MgNb2O6 (space group P21/c) by HSE06 hybrid DFT → theoretical bandgap 4.8 eV; vs measured: MgNb2O6 (Pbcn): optical gap 4.2 eV (single crystal, 15 K, optical absorption edge)
Sn₂Sm₂O₇ (space group Fd-3m) by HSE06 hybrid DFT (remark: 4f levels left out) → theoretical bandgap 4.6 eV
LiGeTe₂ (space group P-1) by DD-r2SCANH with spin-orbit coupling → theoretical bandgap 1.1 eV
In3VO7 (space group Cmcm) by DD-r2SCANH with spin-orbit coupling → theoretical bandgap 2.9 eV